When Zn2HfSnO6 (P21/c) (+1.5% biaxial strain in the (010) plane) is calculated with PBEsol, the calculated VBM–CBM gap is 2.23 eV.

We ran r2SCAN on nickel monosilicide (Pmmn) (under uniaxial strain of +2.4% in the [010] direction, other dimensions fixed) and found that its frequency of the lowest Γ-point optical mode (negative values denote imaginary frequencies) is 169.8 cm^-1.

We ran PBEsol on ISbSn2 (P3m1) and found that its frequency of the lowest Γ-point optical mode (negative values denote imaginary frequencies) is 54.59 cm^-1.

When NbO6Pb2Zr (Pmm2) is calculated with revPBE, the density of electronic states g(E) within roughly 0.2 eV on either side of the Fermi level is 0.289 states/eV per atom.

We ran PBEsol on TiSiC2 (R3m) and found that its crystallographic density D_x is 3.577 g/cm³, its mean distance to the closest neighbouring atom is 1.928 Å, its lattice constant a is 3.169 Å, its lattice parameter c is 16.00 Å and its average Ti-site bond length (4 nearest neighbors) is 2.012 Å.

Measurements on WS2 (P63/mmc) find a volume of 17.68 Å³/atom (diffraction). We ran r2SCAN+rVV10+SOC on tungstenite (tungsten disulphide) (P63/mmc) and found that its mean atomic volume is 18.1 Å³ per atom.

We ran LDA on CoFe2Mn (C2/m) and found that its density of electronic states g(E) within roughly 0.2 eV on either side of the Fermi level is 1.685 states/eV per atom, its Fermi velocity averaged over the Fermi surface is 2.746 10⁵ m/s and its largest single-site spin moment (m_max) is 0.000 μB.

When BaO6PbSn2 (P4/mmm) is calculated with HSE06@PBE, the calculated VBM–CBM gap is 2.88 eV.

When GeSi9 (I-4m2) (under uniaxial strain of +1.6% in the [100] direction) is calculated with PBEsol, the lattice parameter c is 27.05 Å, the crystallographic density D_x is 2.638 g/cm³, the mean distance to the closest neighbouring atom is 2.361 Å, the shortest Ge–neighbor distance in the first coordination shell is 2.388 Å, the longest Ge–X distance (X = first-shell neighbor) is 2.399 Å and the average transverse strain is -0.349 %.

When VCoSi (F-43m) (+1% biaxial strain in the (001) plane) is calculated with r2SCAN (remark: doubtful), the static dielectric constant κ is 40.1.

We ran PBEsol on Al2Cu2Ga (P3m1) and found that its formation energy per atom is -0.14 eV per atom.

When Al3Cu (P4/mmm) is calculated with PET-OMAD-S (machine-learned potential), the bulk modulus is 91 GPa.

We ran PBE on CdZnMo2O8 (P2) (-0.8% biaxial strain in the (100) plane) and found that its calculated VBM–CBM gap is 2.29 eV.

When a freestanding sheet of HfSSe is calculated with PBE, the electron affinity is 5.00 eV.

When CdZn4SSe4 (R3m) (+1.5% uniaxial strain along [0001], other dimensions held) is calculated with PET-OMAD-S (machine-learned potential), the E_strain is 1.823 meV per atom and the σ (uniaxial, tension positive) is 1.694 GPa.

When Si5Sn3 (Cmm2) (under uniaxial strain of -1% in the [100] direction) is calculated with LDA, the E_strain is 0.902 meV per atom and the σ (uniaxial, tension positive) is -1.189 GPa.